Calculated properties

Within LDA (VWN), B2 CoAl (space group Pm-3m) (at 9 GPa) is found to have a DOS within ~0.2 eV of E_F of 0.376 states/eV per atom and an average v_F of 3.137 10⁵ m/s.
Within DFT-PBE, Ba2NbO6Zr (space group P4/mmm) (ε_biax = -1.6% in the (100) plane) is found to have a DOS within ~0.2 eV of E_F of 0.204 states/eV per atom.
θ-CuGa2 (space group P4/mmm) (+1.5% biaxial strain in the (001) plane) was studied in DFT-PBEsol, where its DOS within ~0.2 eV of E_F equals 0.268 states/eV per atom, its average v_F equals 10.68 10⁵ m/s and its direction-averaged in-plane stress σ_ip (positive for tension) equals 2.020 GPa.
Ti2AuCuSi4 (space group P-4m2) (at 10 GPa) was studied in optB86b-vdW, where its DOS within ~0.2 eV of E_F equals 0.437 states/eV per atom.
MoN3Zr2 (space group P-3m1) (same cell size and shape as HfZr2N3) was studied in LDA (VWN), where its DOS within ~0.2 eV of E_F equals 0.516 states/eV per atom.
FeNbO6Pb2 (space group P4/mmm) was studied in LAK, where its DOS within ~0.2 eV of E_F equals 0.060 states/eV per atom, its spin polarization around the Fermi energy equals -23.92 % and its largest single-site spin moment (m_max) equals 4.159 μ_B. In experiments on PbFe0.5Nb0.5O3 (alloy, rhombohedral perovskite, R3), the ordered moment is 0.8 μB (polycrystal, for Fe, 77 K, neutron diffraction).
Within WC, Ag2Mg (space group Immm) (uniaxial ε_[001] = -2.25%, ε_⊥ = 0) is found to have a DOS within ~0.2 eV of E_F of 0.285 states/eV per atom and an average v_F of 12.56 10⁵ m/s.
Within DFT-r2SCAN, C2Ge2PbSi3 (space group Cmm2) (uniaxial strain ∥ [001]: -2%) is found to have a DOS within ~0.2 eV of E_F of 0.254 states/eV per atom, a strain energy per atom of 2.558 meV per atom and a uniaxial tensile stress (negative in compression) of -2.506 GPa.
Within DFT-r2SCAN, L10 iron platinum (space group P4/mmm) is found to have a DOS within ~0.2 eV of E_F of 0.568 states/eV per atom, an average v_F of 5.860 10⁵ m/s, a spin polarization around the Fermi energy of -49.07 % and a largest single-site spin moment (m_max) of 3.163 μ_B. When it is measured, the ordered moment is 2.8 μB (for Fe, by neutron diffraction, on a bulk sample).
Al2CuPt (space group P-3m1) was studied in DFT-PBE, where its DOS within ~0.2 eV of E_F equals 0.401 states/eV per atom and its average v_F equals 8.670 10⁵ m/s.
Within DFT-PBE, Pd2Pt (space group I4/mmm) (uniaxial strain ∥ [100]: +2%) is found to have a DOS within ~0.2 eV of E_F of 2.064 states/eV per atom, a strain energy per atom of 2.557 meV per atom and a uniaxial tensile stress (negative in compression) of 2.450 GPa.
In6LaSc (space group P4/mmm) (ε_biax = +3.6% in the (001) plane) was studied in DFT-PBEsol, where its DOS within ~0.2 eV of E_F equals 0.557 states/eV per atom and its direction-averaged in-plane stress σ_ip (positive for tension) equals 3.427 GPa.